Na2BiInS4 in P2/c by r2SCAN+rVV10 => energy of formation -1.0 eV/atom
tetragonal silver beryllium tin selenide (Ag2BeSnSe4) in I-4, (110) surface plane by r2SCAN+rVV10 => surface energy 0.8 J/m2
K3SbO4 in P-1 by HSE => theoretical least direct gap 4.16 eV, theoretical band gap with spin-orbit coupling 4.10 eV
galaxite (MnAl2O4) by r2SCAN+U+rVV10 => shear modulus 84 GPa, Young's modulus 221 GPa; vs measured: shear modulus 88.7 GPa (single crystal, Brillouin scattering)
Li3TaO4 in C2/m by r²SCAN => shear modulus 58 GPa, Young's modulus 145 GPa
trigonal C4H in P-3m1 by r2SCAN+rVV10 => net moment 0.0 μB/atom
triclinic Cr9Si2O15(CH3)2(BO3) in P-1 by r2SCAN+U+rVV10 => shear modulus 34 GPa, Young's modulus 84 GPa
tetragonal intermetallic Ti9Ta3Pd16 in P4/mmm by r²SCAN => largest atomic moment 1.00 μB, magnetisation 0.00 T, size of the spin polarisation at Fermi level 0.00 %, lead of parallel spins over the best other order -70.8 meV per magnetic atom
monoclinic strontium tin selenide (SrSnSe2) in P21/c, (001) surface plane by r2SCAN+rVV10 => surface energy 0.5 J/m2
monoclinic zinc beryllium telluride (ZnBe2Te3) in Cc by HSE => theoretical band gap 2.7 eV
tetragonal lanthanum gallium nitride (LaGaN2) in P4/nmm by r²SCAN => energy of formation -1.0 eV/atom
orthorhombic BaCd4Al12Se9S12 in Fmm2 by r2SCAN+rVV10 => shear modulus 20 GPa, Young's modulus 50 GPa
AgZnInTe3 in Cm by a search for surface states (r2SCAN+rVV10) (remark: may differ on a face or cut of like energy; a narrow gap among heavy atoms, without spin-orbit coupling) => theoretical reach of empty surface states into the gap 0.00 eV, theoretical reach of filled surface states into the gap 0.00 eV, theoretical part of the gap that surface states fill 0.00 eV
(11-1)-oriented monoclinic Ga2Al2GeSb2Te surface in C2 by r2SCAN+rVV10 => surface energy 0.7 J/m2
tetragonal copper cadmium manganese sulfide (CuCd2MnS4) in I-42m by r²SCAN => bulk modulus 64 GPa
γ-Ca3(PO4)2 by HSE => net moment 0.0 μB/atom